First-principles data

At the revM06 level, Ni2O4Si spinel (at p = 20 GPa) shows a maximum spin magnetic moment on a single atom of 1.732 Bohr magnetons. When Ni2O4Si (Pnma) at ambient pressure is measured, the ordered moment is 2.03 μB (for Ni, 2 K, neutron powder diffraction).
At the LDA level, BiCrI6 (C2) shows a maximum spin magnetic moment on a single atom of 3.033 Bohr magnetons.
At the GGA-PBEsol level, ClHoO4Sb2 (P4/mmm) shows a maximum spin magnetic moment on a single atom of 3.846 Bohr magnetons.
According to PBEsol+SOC, As2CuO6 (P-1) has a maximum spin magnetic moment on a single atom of 0.585 Bohr magnetons.
At the GGA-PBEsol level, Br7ClCr2 (Cm) shows a maximum spin magnetic moment on a single atom of 3.109 Bohr magnetons.
According to r2SCAN+rVV10, CrGa (Fd-3m) has a maximum spin magnetic moment on a single atom of 3.256 Bohr magnetons.
At the BLYP level, BrCl5CrCs2K (I4mm) shows a maximum spin magnetic moment on a single atom of 2.858 Bohr magnetons.
At the HLE16 level, CuMnO5P (P-1) shows a maximum spin magnetic moment on a single atom of 4.076 Bohr magnetons.
At the r2SCAN+D3(BJ) level, Cs4IrS4 (C2/m) (uniaxially strained by +3% along [100]) (remark: not the ground state) shows a maximum spin magnetic moment on a single atom of 1.371 Bohr magnetons, an E_strain of 1.340 meV per atom and a uniaxial stress σ (positive in tension) of 0.411 GPa.
According to r²SCAN, MnBeSeTe (P3m1) has a maximum spin magnetic moment on a single atom of 4.427 Bohr magnetons.
At the r²SCAN level, Mg7MnO8 (P4/mmm) (uniaxially strained by -1% along [110]) shows a maximum spin magnetic moment on a single atom of 4.498 Bohr magnetons, a median energy of optical excitations of 11.98 eV, an E_strain of 1.032 meV per atom and a uniaxial stress σ (positive in tension) of -3.213 GPa.
According to mBJ, RbCuMnTe2 (I-4m2) (-2.4% uniaxial strain along [001]) has a maximum spin magnetic moment on a single atom of 4.154 Bohr magnetons.
At the PBEsol+SOC level, Ba2MnO3 (P-3m1) (at p = 16 GPa) shows a maximum spin magnetic moment on a single atom of 4.363 Bohr magnetons and a largest orbital moment magnitude on any atom of 0.002 Bohr magnetons.
At the r²SCAN level, CrO4Rb3 (I-42m) shows a maximum spin magnetic moment on a single atom of 0.939 Bohr magnetons and a median energy of optical excitations of 7.111 eV.
According to r²SCAN, FeLiO3Zn (C2) has a maximum spin magnetic moment on a single atom of 4.044 Bohr magnetons.
According to PBEsol+U, cubic Cl3KMn (-1% isotropic strain within the (111) plane) has a maximum spin magnetic moment on a single atom of 4.548 Bohr magnetons, an E_strain of 0.888 meV per atom and an average in-plane stress (σxx + σyy)/2 (tensile > 0) of -0.571 GPa. When unstrained Cl3KMn (α, Pnma) is measured, the ordered moment is 4.6 μB (for Mn).
According to mBJ, AlFeLa2O6 (C2/m) (+3% isotropic strain within the (001) plane) has a maximum spin magnetic moment on a single atom of 4.123 Bohr magnetons.
At the r²SCAN level, C4FeHgN4S4 (I-4) shows a maximum spin magnetic moment on a single atom of 3.538 Bohr magnetons.
At the r²SCAN level, CsRb2MnO4 (I-4) shows a maximum spin magnetic moment on a single atom of 1.701 Bohr magnetons.
According to rSCAN, FeNa2S4Sn (Fmm2) (fixed Ag2FeSnS4 cell) has a maximum spin magnetic moment on a single atom of 3.272 Bohr magnetons.
According to r²SCAN, CrAlF6 (Fm-3m) has a maximum spin magnetic moment on a single atom of 2.824 Bohr magnetons.
According to r2SCAN+D3(BJ), C8H20AsLiO4 (C2/c) (at 12 GPa) (remark: doubtful: two programs disagree under rVV10) has a maximum spin magnetic moment on a single atom of 0.783 Bohr magnetons.
At the HISS level, Cr3Se4 (P-1) shows a maximum spin magnetic moment on a single atom of 3.357 Bohr magnetons. In experiments on Cr3Se4 (C2/m), the ordered moment is 3 μB (for Cr, 4.2 K, Cr II site).
According to GGA-PBEsol, GdNbO4 (C2/c) (+3% isotropic strain within the (001) plane) has a maximum spin magnetic moment on a single atom of 6.882 Bohr magnetons, an E_strain of 10.90 meV per atom and an average in-plane stress (σxx + σyy)/2 (tensile > 0) of 3.900 GPa.
At the TASK level, CoSe2Zn (P-4m2) shows a maximum spin magnetic moment on a single atom of 2.374 Bohr magnetons.
At the PBEsol+SOC level, PuOI (P4/nmm) shows a maximum spin magnetic moment on a single atom of 4.648 Bohr magnetons and a largest orbital moment magnitude on any atom of 3.125 Bohr magnetons.
At the GGA-PBEsol level, MnO8Sc2Te (Cmmm) (AFM, alternating (010) planes) shows a maximum spin magnetic moment on a single atom of 2.720 Bohr magnetons, a median energy of optical excitations of 5.499 eV and an energy referenced to the solution from a ferromagnetic initial guess of -4.57 meV per Mn atom.
At the r2SCAN+D3(BJ) level, S2Se4V2W (P3m1) ([11-20]–[1-100] shear strain: +1.5%) shows a maximum spin magnetic moment on a single atom of 1.089 Bohr magnetons, an E_strain of 0.872 meV per atom and a shear stress of 0.919 GPa.
At the PBE0 level, As2MnO6 (P-31m) (spin-parallel state) shows a maximum spin magnetic moment on a single atom of 4.622 Bohr magnetons.
According to LDA, SrRuTeO6 (P312) (-2.25% biaxial strain in the (0001) plane, other dimensions held) has a maximum spin magnetic moment on a single atom of 1.395 Bohr magnetons.
At the r²SCAN level, HfS4V (I-4) (AFM, alternating (101) planes) shows a maximum spin magnetic moment on a single atom of 0.972 Bohr magnetons.
At the HSE12 level, perovskite LuNiO3 (Pnma) ([010]–[100] shear strain: +2.25%) shows a maximum spin magnetic moment on a single atom of 1.113 Bohr magnetons. In the lab, LuNiO3 (Pnma) shows an ordered moment of 1.4 μB (for Ni, the larger of two Ni sites' moments, at 2 K, by neutron diffraction, on a powder).